Computed values

AlAs | PET-OMAD-S (machine-learned potential) | formation energy -0.4 eV atom⁻¹; vs expt.: formation enthalpy = -27.8 kcal/mol (298 K)
SbAs (R3m) | PBEsol | average volume per atom 25 Å³/atom; vs expt.: SbAs (R-3m): volume = 25.35 Å³/atom (diffraction)
1T-TiSSe, two-dimensional (2D) nanosheet, 1-layer | rVV10 | vacuum work function 5.5 eV
Si2CGe(11-20) slab (R3m), 7.1 Å thick film | PBE | surface energy σ 1.1 J/m2
GeSiO4 (C2) | MACE-MPA-0 (machine-learned potential) | average volume per atom 16 Å³/atom
Ti2MnCo (P4/mmm) | PBE | lattice parameter a 2.976 angstrom | c 5.920 angstrom | ρ 6.638 g/cc | nearest-neighbor distance averaged over all atoms 2.563 angstrom | minimum interatomic distance 2.553 angstrom
CoPdAs(010) slab (Pnma), 5.5 Å thick film | PBE | nearest-neighbor distance averaged over all atoms 2.385 angstrom | slab thickness d between the centres of the outermost atoms 3.945 angstrom | minimum interatomic distance 2.290 angstrom
Mg3CTe (Pm-3m), neutral carbon monovacancy, pure-element reservoirs, 40-atom supercell | PBEsol | ΔEf 1.3 eV